## NaLaGa8 (C2/m, monoclinic)
PET-OMAD-S (machine-learned potential) results
lowest zone-center optical phonon frequency (negative if imaginary): 52.25 cm⁻¹

## NbC (F-43m), (110) surface, 5.1 Å film
PBE results
near-Fermi-level density of states (DOS, window half-width ≈ 0.2 eV): 0.549 states/eV per atom

## CrPS4, 2D form
HSE06 results
largest local magnetic moment (spin contribution): 3.022 Bohr magnetons

## Hf4TiS10 (C2/m, monoclinic)
LDA results
remark: doubtful: the gap is so narrow that the bands may be inverted
hole effective mass (harmonic mean over directions): 0.560 mₑ

## Fe2PtNi (Cmmm), Co substituting for Ni, 25% Co
PBE results
unit cell dimension a: 5.222 angstrom
b lattice parameter: 7.371 angstrom
unit-cell parameter c: 2.652 angstrom
avg. dopant–NN distance (12 neighbors): 2.616 angstrom
relative change in volume per atom: -0.037 %

## SrZrO3 (Pnma)
rigid-ion Morse (force field) results
atomic volume: 14 Å3/atom
lab value: volume 13.79 Å³/atom (diffraction)

## TiN
r2SCAN results
near-Fermi-level density of states (DOS, window half-width ≈ 0.4 eV): 0.411 states/eV per atom
shear modulus (VRH average): 205.9 GPa
VRH Young's modulus: 501.7 GPa
elastic stiffness constant C11: 636.0 GPa
elastic stiffness constant C12: 127.4 GPa
elastic stiffness constant C44: 178.7 GPa
lab value: shear modulus 176.2 GPa, Young's modulus 440 GPa, C11 631 GPa (cubic), C12 165 GPa (cubic), C44 163 GPa (cubic)

## Mo2SSe3 (Cm), sheet, 3 layers
LDA results
remark: doubtful
CBM effective mass: 0.69 mₑ